Calculated properties

compound  space group  case  experiment  theory  remark  result
Nb2MnFeIr2Al2  P-4m2  +1.5% biaxial strain in the (001) plane, other dimensions held  -  LDA  -  magnetization M 0.11 μ_B/atom
Sr2SnI6  R-3m  -  -  LDA  without LO-TO splitting  highest Γ-point phonon frequency 169 cm-1
Au4Ge  P4/nbm  -  -  r2SCAN  -  unit-cell parameter c 5.960 Å; mass density 15.31 g/cm^3; average nearest-neighbor distance ⟨d_NN⟩ 2.670 Å
Hg5ZnSe5Te  P3  +2% biaxial strain in the (0001) plane  -  HSE06  -  calculated smallest valence-to-conduction band gap at the same k-point 0.169 eV
Cd2GeSe4  Aem2  -  -  HSE06  -  calculated energy band gap 0.55 eV
Zr5FeZn4  P4/mmm  -  -  r2SCAN  -  atomic volume 18.0 Å3/atom
HfRu4Zn2Ge  P4/mmm  -  -  MACE-MPA-0 (machine-learned potential)  -  incompressibility 188 GPa
In3Ga2As5  C2  -1.2% biaxial strain in the (100) plane  -  rev-vdW-DF2  -  calculated energy band gap 0.00 eV
Ni  Pm-3n  -  Ni (Fm-3m): volume 10.94 Å³/atom (diffraction)  PBEsol  -  atomic volume 10.6 Å3/atom
B2 CuZr  -  -  -  PET-OMat-S (machine-learned potential)  -  atomic volume 17.4 Å3/atom
fcc Ar  -  -  -  HSE06+BSE  -  k (193 nm) 0.000
Zn4Pd6SnPb  C2/m  on the lattice of Mg4Pd6SnPb  -  r2SCAN  -  average nearest-neighbor distance ⟨d_NN⟩ 2.640 Å; mean Zn-site bond distance (CN = 14) 2.959 Å
As4Se2S3  C2/c  -1.2% uniaxial strain along [100]  -  HSE06+D3(BJ)  doubtful  orientationally averaged effective hole mass (harmonic average) 0.466 m0
ZrVW  Imma  -  -  PET-OMAD-S (machine-learned potential)  -  atomic volume 17.0 Å3/atom
AlTaNi2  P4/mmm  -  AlTaNi2 (Heusler, Fm-3m): Debye temperature 299 K  PBEsol  -  θ_D^el 404.0 K
CrMo4Ni  P3m1  -  -  SevenNet-0 (machine-learned potential)  -  second-order elastic constant C11 339.3 GPa; second-order elastic constant C12 272.8 GPa; second-order elastic constant C13 203.5 GPa; second-order elastic constant C33 396.6 GPa; second-order elastic constant C44 21.29 GPa